r2SCAN predicts that Sr₄GeSeI₂ (P2/m, #10) has a theoretical widest band gap in the vicinity of the Fermi level of 0.374 eV and a theoretical E_LUMO − E_HOMO of 0.374 eV. SevenNet-0 (machine-learned potential) gives a Ti dopant on a Hf site in ScHfZr₆ (Amm2, #38) (1 out of 4) a substitution energy of 0.16 eV. r2SCAN predicts that a Ca dopant on a Ta site in TaMoN (P4/nmm, #129) (1 out of 8) has a length of lattice vector a of 3.102 Å, a cell parameter along the c axis of 7.814 Å, an avg. dopant–NN distance (5 neighbors) of 2.305 Å and a per-atom volume change ΔV/V0 of 1.609 %. PET-OMat-S (machine-learned potential) gives Fe2P-type Pt₂Ge a heat of formation of -0.35 eV per atom. PBEsol predicts that the neutral Sn vacancy (6-fold site) in La₂Ag₂Sn₃ (P2₁/m, #11) (relative to the pure elements, supercell of 28 atoms) has a formation energy E_f of 2.32 eV. In the lab, CdGeP2 (I-42d) shows a volume of 22.15 Å³/atom (diffraction). r2SCAN gives cadmium germanium phosphide chalcopyrite a V/N of 22.5 Å³/atom. SOGGA gives Pd₅Pt₃Si (Imm2, #44) a V/N of 14.2 Å³/atom. WC predicts that a (11-20)-oriented KBiSSe surface (R3m, #160) (film 4.2 angstroms in thickness) (remark: doubtful: it includes the strain energy of another functional's geometry) has a γ_surf of 0.30 J m⁻². r2SCAN predicts that the neutral Ti vacancy (8-fold site) in Ti₂Pd₂Ni₂InAl (P-4m2, #115) (32-site supercell) has an average nearest-neighbor outward relaxation at the defect site of -0.282 Å and a maximum host-atom displacement of 0.731 Å. HSE12 predicts that the (001) surface of ZrPtGa2 (Pnma) (4.9 Å film) has a theoretical Eg of 0.00 eV. r2SCAN predicts that Nb8FeS9 (P1) (middle pair) (remark: doubtful: the cells may be in different spin or electronic states, so their differences needn't come from the stated change) has an energy change ΔE on forming the pair from isolated defects of 0.243 eV. AM05 predicts that the neutral Pb vacancy in Zr₅Pb₃As (P6₃/mcm, #193) (36-site supercell) has a density of states within about 0.4 eV of the Fermi energy of 0.657 states/eV per atom. PBEsol gives a (001)-oriented ScCu₂Si surface (Cmcm, #63) (film 12.6 angstroms in thickness) an electron work function of 4.12 eV. PBEsol+D3(BJ) predicts that a (001)-oriented Ba₂PbF₆ surface (Immm, #71) (film 12.8 angstroms in thickness) has an E_vac − E_CBM of 0.69 eV. PBEsol gives a (100)-oriented TaV₅C₄ surface (C2/m, #12) (film 12.3 angstroms in thickness) an electron work function of 4.45 eV. r2SCAN gives a (110)-oriented LaTaN₂O surface (Pmc2₁, #26) (film 9.9 angstroms in thickness) an E_vac − E_CBM of 3.50 eV. optB86b-vdW predicts that Ba4CuZn (P4/mmm) has a density of states within about 0.2 eV of the Fermi energy of 1.156 states/eV per atom. HSE06 predicts that a (100)-oriented MgY₄In₃ surface (I4/mmm, #139) (film 13.1 angstroms in thickness) (remark: doubtful: it includes the strain energy of another functional's geometry) has a γ_surf of 1.00 J m⁻². r2SCAN predicts that a (0001)-oriented Nb₃Se₄ surface (P6₃/m, #176) (film 6.9 angstroms in thickness) has an electron work function of 4.51 eV. optPBE-vdW predicts that a (110)-oriented ScHfRhZn surface (P4mm, #99) (film 4.6 angstroms in thickness) (remark: doubtful: it includes the strain energy of another functional's geometry) has a γ_surf of 1.52 J m⁻². PET-OMat-S (machine-learned potential) gives a (10-10)-oriented chromium monogermanide surface (P6/mmm, #191) (film 10.0 angstroms in thickness) a γ_surf of 1.65 J m⁻². PET-OMat-S (machine-learned potential) gives Pb₈Se₅STe₂ (F222, #22) a highest Gamma-point phonon wavenumber of the calculated cell of 145.8 cm-1. MACE-MPA-0 (machine-learned potential) gives Sn₂PbTeO₄Br₂ (Amm2, #38) a Debye temperature ΘD from the average sound velocity of 201.0 K. PBEsol predicts that the neutral O interstitial in L12 CrNi₃ (32-site supercell) has a density of states within about 0.4 eV of the Fermi energy of 1.183 states/eV per atom, a spin polarisation of the electronic states near the Fermi level of 57.93 %, a total spin moment per cell of 21.76 μ_B and a maximum atom-resolved spin moment of 2.196 μ_B. HSE06 gives a (110)-oriented NaH₃ZnO₃ surface (P4₂bc, #106) (film 7.6 angstroms in thickness) a theoretical Eg (direct) of 5.001 eV. PBEsol gives Nb₅VMoMn (Amm2, #38) a density of states within about 0.4 eV of the Fermi energy of 0.974 states/eV per atom and an enthalpy of mixing ΔH_mix from the Cmmm end members Nb₆MoMn and V₆MoMn of 20.70 meV atom⁻¹. LDA predicts that the neutral Sc vacancy in Sc₃O (P6₃/mcm, #193) (scandium-rich, 24 atoms/cell) (remark: doubtful: it includes the strain energy of another functional's geometry) has a formation energy E_f of 2.60 eV. r2SCAN+SOC predicts that a Mo dopant on a Ti site in Ti₂GaC MAX phase (1 out of 16) has a density of states within about 0.4 eV of the Fermi energy of 0.359 states/eV per atom. HSE06 predicts that a (001)-oriented NiCu₈ surface (I4/mmm, #139) (film 7.1 angstroms in thickness) (remark: doubtful) has a density of states within about 0.2 eV of the Fermi energy of 0.219 states/eV per atom. When InTe (P63/mmc) is measured, the band gap is 2.1 eV (film, 1 layer, scanning tunnelling spectroscopy). HSE06+D3 gives a sheet of indium monotelluride (R-3m, #166) (2-layer) a theoretical Eg (direct) of 1.588 eV and a harmonic mean of the directional hole effective masses of 2.359 m_e. rVV10 predicts that a sheet of MoTlOCl4 (C2) (1 layer) has a cleaving energy of 0.29 J m⁻². HSE06+D3 predicts that Sc₂Sb₂Se₃S₃ (Pm, #6) has a ρ of 4.407 g/cc, a nearest-neighbor distance averaged over all atoms of 2.588 Å, a length of lattice vector a of 6.880 Å, a b of 3.807 Å, a cell parameter along the c axis of 9.589 Å and a ∠(a, c) of the conventional cell of 90.93 °.